Simulation summary

PbZrTe3 (space group P4mm) was studied in DFT (PBE), where its volume equals 39.2 Å³/atom.
LaYAl2O6 (space group R32) was studied in SevenNet-l3i5 (machine-learned potential), where its volume equals 10.8 Å³/atom.
Experimentally, Ta2O5 (Pmmm) has a volume of 12.73 Å³/atom (diffraction). Within MACE-MPA-0 (machine-learned potential), tantalum pentoxide (Ta2O5) (space group I4/mmm) is found to have a volume of 19.0 Å³/atom.
Zn5Se2Te3 (space group I-4m2) (-1.5% uniaxial strain along [001]) was studied in DFT (PBE), where its volume equals 27.0 Å³/atom.
Experiment gives BaPbO3 (Imma) a volume of 15.44 Å³/atom (diffraction). Within PET-OMat-S+D3(BJ) (machine-learned potential), barium metaplumbate (BaPbO3) (space group Imma) is found to have a volume of 16.1 Å³/atom.
ZrNiAl (space group P-62m) was studied in SevenNet-0 (machine-learned potential), where its volume equals 16.1 Å³/atom.
Measurements on unstrained Mo6SnS8 (R-3) find a volume of 18.54 Å³/atom (diffraction). Mo6SnS8 Chevrel phase (+1.6% equibiaxial strain in (10-10)) was studied in SevenNet-0 (machine-learned potential), where its volume equals 19.2 Å³/atom.
BaCaTi2O6 (space group P4mm) (+2% equibiaxial strain in (001)) was studied in rigid-ion Morse (force field) (remark: doubtful), where its volume equals 12.4 Å³/atom.
In experiments on SiC (R3m), the volume is 10.37 Å³/atom (24-layer polytype, diffraction). Within MACE-MPA-0+D3(BJ) (machine-learned potential), 24R-silicon carbide is found to have a volume of 10.3 Å³/atom.
Within DFT-LDA, 2H-tin disulfide (-1.6% equibiaxial strain in (0001)) is found to have a volume of 21.4 Å³/atom.
Within PBE+D3(BJ), AlNbP2I2 (space group P2/m) is found to have a volume of 23.6 Å³/atom.
Within r2SCAN meta-GGA, Au5CuSn6 (space group P-3m1) is found to have a volume of 22.2 Å³/atom.